Simulation summary

Within DFT-PBEsol, t-ZrO$_2$ (under uniaxial strain of -1% in the [100] direction) is found to have a strain energy E$_s$ of 0.899 meV atom⁻¹ and a stress along the uniaxial loading direction (positive for tension) of -2.413 GPa. Within WC, rutile HfO2 (P42/mnm) (remark: without LO-TO splitting) is found to have a top zone-centre optical mode of 804 cm⁻¹. Experimentally, HfO2 (P21/c) has a highest zone-centre phonon of 773 cm⁻¹ (Raman scattering). beta-quartz GeO$_2$ (P6$_2$22) was studied in DFT (LDA), where its formation enthalpy equals -1.8 eV atom⁻¹. Measurements on GeO2 (phase not stated) find a formation enthalpy of -580 kJ/mol (298 K). Zr$_4$CN$_3$ (Pm-3m) was studied in TPSS, where its mean atomic volume equals 12 Å^3/atom. GaPtRe$_2$ (Pmmm) was studied in DFT-r2SCAN (remark: doubtful: it includes the strain energy of another functional's geometry), where its formation enthalpy equals 0.1 eV atom⁻¹. Within WC, LiAg$_4$F$_5$ (R-3m) (remark: doubtful) is found to have a DOS within ~0.2 eV of E$_F$ of 0.067 states/eV per atom. Al$_4$PAs$_3$ (P-4m2) was studied in DFT-HSE06, where its calculated direct gap E$_g$,dir equals 2.223 eV. Within DFT-PBEsol, WTaCSi (C2/m) ((001)-plane biaxial strain: +1.2%) is found to have a cell parameter a of 11.27 Å, a lattice parameter b of 3.124 Å, a c-axis lattice parameter of 6.256 Å, a crystal density of 12.85 g/cm³, a mean nearest-neighbour distance of 2.266 Å and a minimum first-shell coordination distance d$_{min}$ of Si of 2.480 Å. Within DFT-PBE, β-Sn (I41/amd) (-2.4% uniaxial strain along [110]) is found to have a cell parameter a of 5.890 Å, a c-axis lattice parameter of 3.244 Å, a crystal density of 7.011 g/cm³, a mean nearest-neighbour distance of 3.055 Å, a minimum first-shell coordination distance d$_{min}$ of Sn of 3.055 Å and a maximum distance from Sn to its first-shell neighbors of 3.244 Å. When unstrained Sn (white tin, I41/amd) is measured, the density is 7.28 g/cm³ (293 K). When unstrained Sn (β-Sn, I41/amd) is measured, a = 5.83, c = 3.182 Å (polycrystal, matrix phase in melt-spun Sn-3.5Ag alloy, X-ray diffraction). Within PBE0, Ba3SnTi2O9 (P4/mmm) (at 16 GPa) is found to have a calculated direct gap E$_g$,dir of 4.167 eV. GaInSc$_3$N$_5$ (I4mm) was studied in DFT-PBEsol, where its calculated band gap equals 0.4 eV. calcite-type GaBO$_3$ (biaxially strained by +2.4% in the (0001) plane, cell otherwise fixed) was studied in DFT-r2SCAN, where its electron effective mass equals 0.51 mₑ. AgZrSi$_2$ (P4/nmm) was studied in PET-OMat-S (machine-learned potential), where its mean atomic volume equals 17 Å^3/atom. Within TPSS, TaGaCs$_4$Cl$_{12}$ (R-3m) is found to have a calculated band gap of 1.3 eV. Within PET-OMAD-S+D3(BJ) (machine-learned potential), cubic perovskite CsCaF3 (Pm-3m) (+2% biaxial strain in the (001) plane) is found to have a strain energy E$_s$ of 5.419 meV atom⁻¹ and a direction-averaged in-plane stress σ$_{ip}$ (positive for tension) of 2.349 GPa. Ni$_4$GeSi$_3$ (R3) was studied in PET-OMat-S (machine-learned potential), where its elastic modulus C$_{44}$ equals 25.14 GPa.